First-principles data

Ga₂CuAuAg (Fmm2, orthorhombic) by DFT (PBEsol) (remark: doubtful: it relaxed to a cell whose proportions differ from the given one's by over 8%) -> volume 15.5 Å³/atom
PbF₃ (I4/mmm, tetragonal) by DFT (r2SCAN) -> volume 22.8 Å³/atom
ordered CdSe₀.₅Te₀.₅ (P4/nmm, tetragonal) by DFT (r2SCAN) -> volume 25.7 Å³/atom
Bi₆In₁₂Ag (R-3, rhombohedral) by SevenNet-0 (machine-learned potential) (remark: doubtful: it relaxed to a cell whose proportions differ from the given one's by over 8%) -> volume 29.7 Å³/atom
Ag₂Ba₂SeTeF₂ (P4mm, tetragonal) by DFT (PBEsol) -> volume 22.9 Å³/atom
Zr6C3N (C2) by DFT (PBEsol) -> volume 15.1 Å³/atom
HfSc2MnRu2 (I4/mmm) by MACE-MPA-0 (machine-learned potential) -> volume 16.9 Å³/atom
C14 HfFe2 (P63/mmc) by DFT (PBEsol) -> volume 13.5 Å³/atom
InAgAuY (Imm2, orthorhombic) by DFT (PBEsol) -> volume 20.3 Å³/atom
RhPdCr₆ (Pm-3, cubic) by PET-OMat-S (machine-learned potential) -> volume 12.5 Å³/atom
SnSi2Ge3 (Cmc21) by SevenNet-0 (machine-learned potential) -> volume 24.2 Å³/atom
OsOBr₂ (Immm, orthorhombic) by DFT (LDA) -> volume 19.1 Å³/atom
PtNiNb₂ (C2/m, monoclinic) by DFT (PBEsol) -> volume 14.9 Å³/atom
Sn₄As₃Se (Cmmm, orthorhombic) by DFT (PBEsol) -> volume 23.9 Å³/atom
BiAu₄Sr₄Sb (P4/m, tetragonal) by DFT (r2SCAN) -> volume 28.3 Å³/atom
CdSrAsI (R-3m, rhombohedral) by HSE06+D3 -> volume 32.7 Å³/atom
AuCuNi₆Hf₈ (Cm, monoclinic) by DFT (r2SCAN) -> volume 16.6 Å³/atom
sodium hexafluorotitanate (P-31m, trigonal) by DFT (LDA) -> volume 12.1 Å³/atom; vs experiment: Na2TiF6 (P-3m1): volume 13.93 Å³/atom (diffraction)
Mg3Pd (P63/mmc) by DFT (PBEsol) -> volume 19.2 Å³/atom; vs experiment: Mg3Pd (P63cm): volume 19.39 Å³/atom (293 K, diffraction)
ZnFe₂MnN (P4/mmm, tetragonal) by HSEsol -> volume 11.4 Å³/atom
La12PdAuIn4 (P-62m) by MACE-MPA-0 (machine-learned potential) -> volume 32.0 Å³/atom
ordered Cs₀.₅K₀.₅MgSb₀.₇₅As₀.₂₅ (I4mm, tetragonal) by DFT (r2SCAN) -> volume 33.7 Å³/atom
Pd₈Te (I4/mmm, tetragonal) by PET-MAD-S 1.6 (machine-learned potential) -> volume 15.5 Å³/atom
PdTa₃ (Pm-3n, cubic) by mBEEF -> volume 16.7 Å³/atom